First-principles data

According to LDA, MoO<sub>3</sub> in Cmcm has a relative total energy (Pnma phase taken as zero) of 11.55 meV atom⁻¹.

At the PET-OMat-S (machine-learned potential) level, rock-salt ScN in Fm-3m (+1.12% shear strain between [110] and [001]) shows a strain energy per atom of 0.723 meV atom⁻¹ and a shear stress σ<sub>s</sub> of 1.808 GPa.

At the r²SCAN level, NaSr2SiBr in P4mm (on the lattice of NaSr2SiI) shows a mean nearest-neighbour distance of 2.993 Å and a Br-site bond length averaged over the 4 nearest neighbours of 3.199 Å.

According to PET-MAD-S 1.6 (machine-learned potential), orthorhombic YLaO<sub>3</sub> has a V/N of 15.3 A^3/atom.

At the SevenNet-0 (machine-learned potential) level, Ta<sub>2</sub>HfCN<sub>2</sub> in P3m1 shows a wavenumber of the lowest-lying optical phonon at the Brillouin zone centre (negative if imaginary) of 71.69 1/cm.

According to r²SCAN, ordered W<sub>0.5</sub>Mo<sub>0.5</sub>N in P-3m1 (ε<sub>biax</sub> = +1.2% in the (0001) plane) has a mean density of states in a window of roughly ±0.2 eV centred on E<sub>F</sub> of 0.418 states/eV per atom and an average Fermi velocity of 7.582 10⁵ m/s.

At the PBEsol level, 2H-GaCuO<sub>2</sub> in P6<sub>3</sub>/mmc (remark: without LO-TO splitting) shows a highest phonon wavenumber at q = 0 (without LO–TO splitting) of 749 1/cm. When GaCuO2 (rhombohedral delafossite, R-3m) is measured, the highest zone-centre phonon is 729 cm⁻¹ (Raman spectroscopy).

According to PET-MAD-S 1.6 (machine-learned potential), MgSiAs<sub>2</sub> in R-3m has an isotropic shear modulus μ (Hill approximation) of 46.94 GPa, an isotropic Young's modulus in the Voigt–Reuss–Hill (VRH) scheme of 116.9 GPa, a C<sub>11</sub> of 141.0 GPa, a C<sub>12</sub> of 54.26 GPa, a C<sub>13</sub> of 40.24 GPa and a C<sub>33</sub> of 137.3 GPa.

According to SCAN, As<sub>5</sub>SbSe<sub>4</sub>Te<sub>5</sub> in Cm (remark: doubtful: it includes the strain energy of another functional's geometry) has a ΔE<sub>f</sub> of -0.02 eV atom⁻¹.

At the PBE level, a two-dimensional crystal of ordered In<sub>0.5</sub>Ga<sub>0.5</sub>Se shows a calculated VBM–CBM gap of 1.38 eV.

At the PBE level, AlB2-type TiB<sub>2</sub> shows a V/N of 8.5 A^3/atom. Experiment gives it a volume of 8.59 Å³/atom (diffraction).

According to PBE+D3(BJ), NbInS<sub>4</sub> in P-6m2 (+1% uniaxial deformation along [11-20]) has a V/N of 20.1 A^3/atom.